formula	symmetry	system	theory	remark	result	measured
2H-SnS2	P-3m1	-	PET-MAD-S 1.6+D3(BJ) (machine-learned potential)	-	volume per atom 22.9 A^3/atom	-
monoclinic Ta2YScO8	C2	-	PBE	-	directionally averaged hole effective mass (harmonic mean) 2.092 m₀; Voigt–Reuss–Hill shear modulus 61.29 GPa; aggregate Young's modulus Y (VRH) 162.4 GPa	-
Ga4SnSiO10	Amm2	on the lattice of Al4SnSiO10	PBEsol	-	min. optical phonon freq. at Γ (imag. as negative) 51.91 cm^-1	-
TaSiC2	P63mc	at 3 GPa	PBE	-	electronic DOS g(EF) 0.365 states/eV per atom	-
tetragonal Ni3Co3FePt	P4mm	-	AM05	-	DOS within ~0.2 eV of EF 1.016 states/eV per atom; spin polarisation in the vicinity of the Fermi level -60.16 %; maximum local spin moment 2.701 μ_B	-
Si2N2O	Cmc21	-	HSE06@PBE	-	calculated Eg 6.50 eV	-
titanium dioxide-II	-	-1.5% biaxial strain in the (010) plane	GFN1-xTB (tight binding)	doubtful	electron effective mass m* 5.34 m₀	unstrained TiO2 (anatase, I41/amd): electron mass = 1 m_e (single crystal)
trigonal AlInN2	P3m1	+1.5% uniaxial strain along [0001]	GW (G0W0 from PBE)	-	calculated Eg^dir 1.214 eV	Al0.5In0.5N (alloy, wurtzite, P63mc): optical gap = 2.56 eV (film, sputtered on sapphire, degenerate n-type 10^20-10^21 cm-3, Burstein-Moss shifted)
tetragonal Fe2PbF8	I422	-	PBE+U	-	a 5.291 angstrom; c 11.88 angstrom	-
trigonal Ag6Au5Sb3	P3m1	-	PBEsol	-	density 12.57 g/cc; mean nearest-neighbor separation 2.889 angstrom; a 3.022 angstrom; c 33.34 angstrom; mean bond length between the Sb site and its 12 nearest neighbours 3.064 angstrom	-
SnZrHfSe6	-	2D slab, +4.5% biaxial strain in its plane	PBE	-	E_vac − E_VBM 6.07 eV	-
monoclinic Ni3CoSi2	P2_1/m	+2.4% biaxial strain in the (001) plane	PBEsol	-	DOS within ~0.4 eV of EF 0.533 states/eV per atom; average of the two in-plane principal stresses (tension taken as positive) 7.455 GPa	-
trigonal NbSiC2	P3m1	P3m1 order with 12% unlike pairs	LDA	doubtful: it includes the strain energy of another functional's geometry	relative energy vs. P63mc ordering -151.7 meV atom⁻¹	-
orthorhombic Co2Fe3	Fmmm	+0.75% biaxial strain in the (001) plane	PBEsol	-	magnetic moment 2.14 Bohr magnetons per atom	-
GdVO4	I41/amd	+1% biaxial strain in the (110) plane	PBE	-	maximum local spin moment 6.778 μ_B; strain energy 1.276 meV atom⁻¹; average of the two in-plane principal stresses (tension taken as positive) 1.591 GPa	-
cubic BaTiO3	Pm-3m	-	PBE	without LO-TO splitting	ω_max(Γ) 453 cm^-1	BaTiO3 (P4mm): highest zone-centre phonon = 515 cm⁻¹ (single crystal, Raman)
trigonal ZnCd2MgS4	P3m1	-	GW (G0W0 from PBE)	-	calculated Eg 2.65 eV	-
CdZnSe2	P3m1	-	PET-MAD-S 1.6 (machine-learned potential)	-	volume per atom 25.7 A^3/atom	-
cubic perovskite lead metastannate	Pm-3m	-	LDA	-	volume per atom 13.0 A^3/atom	PbSnO3 (Fd-3m): volume = 15.39 Å³/atom (diffraction)
hexagonal Pb2Ru3La	P6/mmm	at 3 GPa	optB88-vdW	-	DOS within ~0.2 eV of EF 1.099 states/eV per atom; spin polarisation in the vicinity of the Fermi level -12.06 %; maximum local spin moment 0.192 μ_B	-
tetragonal Sb2OSe2	P4/nmm	-1% uniaxial strain along [100]	SevenNet-0+D3(BJ) (machine-learned potential)	-	volume per atom 22.0 A^3/atom	-
wurtzite cadmium sulfide	P6_3mc	at 4 GPa	PBEsol	without LO-TO splitting	ω_max(Γ) 322 cm^-1	CdS (F-43m): highest zone-centre phonon = 246 cm⁻¹ (film, 4.1 nm, 100 K, in situ resonant Raman)
rhombohedral cesium hexafluorobromate (CsBrF6)	R-3	-2.25% uniaxial strain along [0001]	GW (G0W0 from PBEsol)	-	calculated Eg^dir 7.068 eV	-
monoclinic Hf3CeSi4	Pm	+1% uniaxial strain along [100]	PBEsol	-	strain energy 1.196 meV atom⁻¹; uniaxial tensile stress (negative in compression) 2.151 GPa	-